Simulation summary

C₄H₅ClN₂O₄ (#14) by LDA (remark: doubtful: the result may have an error that comes from the set-up or the analysis) -> mean electron mass 5.37 m_e
Ga₂InTeSe₂, freestanding sheet, +2% uniaxial strain in its plane, at right angles to a shortest lattice vector by HSE06@PBE -> calculated smallest direct gap 1.756 eV
Ca3V2O6 (R-3c) by r²SCAN -> density of states within about 0.4 eV of the Fermi level 0.308 states/eV per atom, spin polarisation near the Fermi level 97.13 %, largest spin moment on one atom 1.994 μB
AgCsC₂ (#131) by PBEsol -> calculated smallest direct gap 2.290 eV
AlGa₂As₃ (#119), +2.4% biaxial strain in the (001) plane by PBEsol -> volume 23.3 Å³/atom
calcium orthotellurate (#148) by r²SCAN -> hole mass (harmonic mean over directions) 2.323 m_e, shear modulus (Hill average) 62.85 GPa, Young's modulus (Hill average) 159.8 GPa, elastic constant C11 225.2 GPa, elastic constant C12 90.05 GPa
BaSrInSbO6 (F-43m), on the lattice of BaSrNiSbO6 by HSE06 -> calculated smallest direct gap 4.344 eV
zinc-blende vanadium monosulfide by r²SCAN -> volume 19.5 Å³/atom; vs lab value: VS (P63/mmc): volume = 14.21 Å³/atom (diffraction)
Ti₅C₂N₃ (#71), +3% biaxial strain in the (001) plane by HSE06 -> volume 10.0 Å³/atom
Ge3Se2S (Amm2), +0.8% biaxial strain in the (001) plane by r2SCAN-L -> calculated band gap 0.00 eV
Ti₃S₂SeTe₃ (#146), on the lattice of Hf3S2SeTe3 by LDA (remark: doubtful: the gap is so narrow that the bands may be crossed or inverted) -> calculated band gap 0.03 eV
ZrV2Se4Te2 (P3m1), spins ferromagnetic by mBEEF -> density of states within about 0.4 eV of the Fermi level 0.530 states/eV per atom, spin polarisation near the Fermi level 61.50 %, largest spin moment on one atom 1.685 μB